First-principles data

In experiments on Na2MgC2O6 (R-3), the refractive index is 1.605 (at 589 nm, in the basal plane). eitelite Na₂MgC₂O₆ was studied in PBE, where its lowest optical phonon at the zone centre (negative if imaginary) equals 90.64 cm⁻¹, its mean electronic relative permittivity equals 2.475, its long-wavelength refractive index (mean over directions) equals 1.573 and its birefringence (extraordinary less ordinary index) equals -0.166.
PtPdSi (No. 216) was studied in PBE (remark: without LO-TO splitting), where its highest zone-center phonon equals 313 cm⁻¹.
scandium arsenide (No. 194) (starting from the wurtzite structure) was studied in r2SCAN, where its density of states within about 0.2 eV of the Fermi level equals 0.048 states/eV per atom and its energy relative to the rocksalt structure equals 215.0 meV/atom.
TiF2Br2 (Cmmm) was studied in PET-OMAD-S+D3(BJ) (machine-learned potential), where its volume equals 23.3 Å³ per atom.